First-principles data

At the TASK level, Re substituting for Zr (4-fold site) in Zr3GeO8 (space group I-42m) (16.7% Re) shows a total magnetization of the cell of 3.001 μB.

At the HLE17 level, tetragonal Y₃PSb₂(100) (space group I4/mmm) (film 4.2 angstroms in thickness) shows a calculated energy gap of 0.9 eV.

According to PBEsol+D3(BJ), a Pb-on-Ga substitution in orthorhombic CdGaNO (space group Pca2₁) (on 1 of 8 sublattice sites) (remark: doubtful: it includes the strain energy of another functional's geometry) has an energy of substitution of 3.2 eV.

According to LDA, a N-on-O substitution (next to 2 La, 1 Lu and 1 Y) in trigonal La₃Y₂LuO₉ (lanthanum yttrium lutetium oxide) (space group P3m1) (11.1% N doping) has a total magnetization of the cell of 1 μB.

At the GGA-PBEsol level, monoclinic Cu₂CdGeS₃Te (space group Cm) shows a bulk modulus B of 71 GPa.

At the rVV10 level, an As-on-Ge substitution in rhombohedral La₂GeI₂ (space group R3̄m) (on 1 of 7 sublattice sites) (remark: doubtful) shows an energy of substitution of -1.7 eV.

According to HSE, neutral interstitial Te in rhombohedral Cd₅Zn₃Se₆Te₂ (space group R3m) (48-atom simulation cell) has a maximum host-atom displacement Δr_max of 1.846 angstrom.

According to r²SCAN, a Cu-on-Co substitution (next to 4 Co, 6 Fe and 4 Ni) in triclinic Fe₃Co₃Ni intermetallic (space group P1) (on 1 of 12 sublattice sites) has a near-Fermi-level density of states (DOS, window half-width ≈ 0.4 eV) of 0.615 states/eV per atom, a spin polarization near the Fermi level of -57.03 %, a total magnetization of the cell of 55.63 μB and a largest atomic spin magnetic moment of 2.834 μB.

According to LDA, Al substituting for Mo (site 1 of 2) in δ-MoN (space group P63mc) (1 in 16) (remark: doubtful: it includes the strain energy of another functional's geometry) has an energy of substitution of 0.4 eV.

According to vdW-DF2, monoclinic Cs₂PuO₂Cl₄ (space group C2/m) has a net magnetic moment μ of 0.2 μB/atom.

At the HSE level, the (100) surface of CuIrS2 (space group P2/m) (5.9 Å film) shows a VBM depth below vacuum of 4.6 eV.

According to HSE06+D3(BJ), monoclinic Hf₂Zr₂S₇Se (space group Cm) has a calculated Eg^dir of 1.592 eV.

At the LDA level, the (010) surface plane of orthorhombic MnFe₂Ga intermetallic (space group Immm) (film 4.0 angstroms in thickness) shows a calculated energy gap of 0.0 eV.

According to SevenNet-l3i5+D3(BJ) (machine-learned potential), N substituting for O (next to 2 Te) in CaTeO4 (space group Pbcn) (1 in 32) has an energy of substitution of 4.2 eV.

At the r²SCAN level, a neutral Cu-on-Co antisite in TaCo2Cu (space group P4/mmm) (32-atom cell) shows a near-Fermi-level density of states (DOS, window half-width ≈ 0.4 eV) of 0.489 states/eV per atom.

At the MS0 level, a sheet of GeTe (space group P3m1) (1 layer) shows an EA of 3.5 eV. Measurements on GeTe (R3m) find an electron affinity of 4.2 eV (2e+20 carriers per cm³, from Al-Al2O3-GeTe junction, tunnelling).

At the MACE-MPA-0 (machine-learned potential) level, W4Ru6NiPt (space group P1) shows a formation energy of 0.1 eV/atom.

At the r²SCAN+rVV10 level, Sb substituting for P (4-fold site) in ThCo2P2 (space group P4/nmm) (1 in 12) shows a near-Fermi-level density of states (DOS, window half-width ≈ 0.4 eV) of 0.354 states/eV per atom, a spin polarization near the Fermi level of 5.35 %, a total magnetization of the cell of 4.184 μB and a largest atomic spin magnetic moment of 0.976 μB.

At the MACE-MPA-0 (machine-learned potential) level, TaAl6 (space group I4/mmm) (remark: without LO-TO splitting) shows a highest Γ-point phonon frequency of 267 cm-1.

According to GGA-PBEsol, the (100) surface plane of tetragonal In₄AlP₅ (indium aluminum phosphide) (space group I4̄m2) (film 6.1 angstroms in thickness) has an EA of 4.8 eV.

At the HSE level, a neutral Pd monovacancy in hexagonal HfPdSn intermetallic (space group P6₃mc) (vs. pure elements, 36 atoms/cell) (remark: doubtful: it includes the strain energy of another functional's geometry) shows an E_form of 2.4 eV.

According to r²SCAN, a Ge-on-Sn substitution in tetragonal RhSn₂ intermetallic (space group I4/mcm) (on 1 of 16 sublattice sites) has a near-Fermi-level density of states (DOS, window half-width ≈ 0.4 eV) of 0.356 states/eV per atom.

At the HSE level, Cd5HgS3Te2Se (space group Cm) (remark: doubtful: it includes the strain energy of another functional's geometry) shows a mixing energy relative to Cd₅HgS₃Te₃ and Cd₅HgS₃Se₃ in the Cm structure of -3.875 meV/atom.

At the rVV10 level, Te substituting for P in MgP2H10O10 (space group P-1) (1 in 4) shows an energy of substitution of 5.1 eV.

According to r²SCAN, a neutral Sr monovacancy (14-fold site) in hexagonal Sr₅Ga₅Bi intermetallic (space group P6̄m2) (33-atom simulation cell) has a near-Fermi-level density of states (DOS, window half-width ≈ 0.4 eV) of 0.257 states/eV per atom.

At the HSE level, the (110) surface plane of perite (PbBiO₂Cl) (film 5.1 angstroms in thickness) shows a calculated energy gap of 3.9 eV. Measurements on PbBiO2Cl (Cmcm) find an optical gap of 2.45 eV (at an unstated temperature, by diffuse reflectance, on a powder).

At the rev-vdW-DF2 level, a neutral Ga-on-Sb antisite (site 3 of 4) in monoclinic InGa₄AlSb₆ (indium gallium aluminum antimonide) (space group Cm) (36-atom simulation cell) shows a calculated energy gap between occupied and unoccupied states of 0.000 eV.

According to r²SCAN, a Bi-on-Si substitution in hexagonal Ti₂SiN (space group P6₃/mmc) (on 1 of 8 sublattice sites) has a near-Fermi-level density of states (DOS, window half-width ≈ 0.4 eV) of 0.495 states/eV per atom.

At the GGA-PBEsol level, a Pb-on-Sn substitution in monoclinic Ca₂SnTe₃ (calcium tin telluride) (space group C2/m) (on 1 of 5 sublattice sites) shows a calculated largest gap near EF of 1.240 eV and a calculated energy gap between occupied and unoccupied states of 1.240 eV.

According to r²SCAN, a neutral Fe-on-Cu antisite in triclinic CuFeCl₃Br (space group P1) (24-atom simulation cell) (remark: doubtful: the moment doesn't fit the electron count, so bands are partly filled on this k-mesh) has a total magnetization of the cell of 3.862 μB and a largest atomic spin magnetic moment of 3.715 μB.

According to r²SCAN, a Zn-on-Ga substitution in tetragonal LiAgGa₂S₄ (lithium silver gallium sulfide) (space group I4̄2m) (on 1 of 8 sublattice sites) has an a of 5.261 angstrom, a cell parameter along the c axis of 11.87 angstrom, a mean dopant–neighbour distance over the 4 closest atoms of 2.327 angstrom and a per-atom volume change ΔV/V0 of -0.100 %.

According to r²SCAN, a Li-on-Zn substitution (next to 4 Ca and 4 La) in tetragonal CaLa₂Zn₃ intermetallic (space group P4/mmm) (on 1 of 12 sublattice sites) has an a of 3.740 angstrom, a cell parameter along the c axis of 11.21 angstrom, a mean dopant–neighbour distance over the 8 closest atoms of 3.327 angstrom and a per-atom volume change ΔV/V0 of 0.695 %.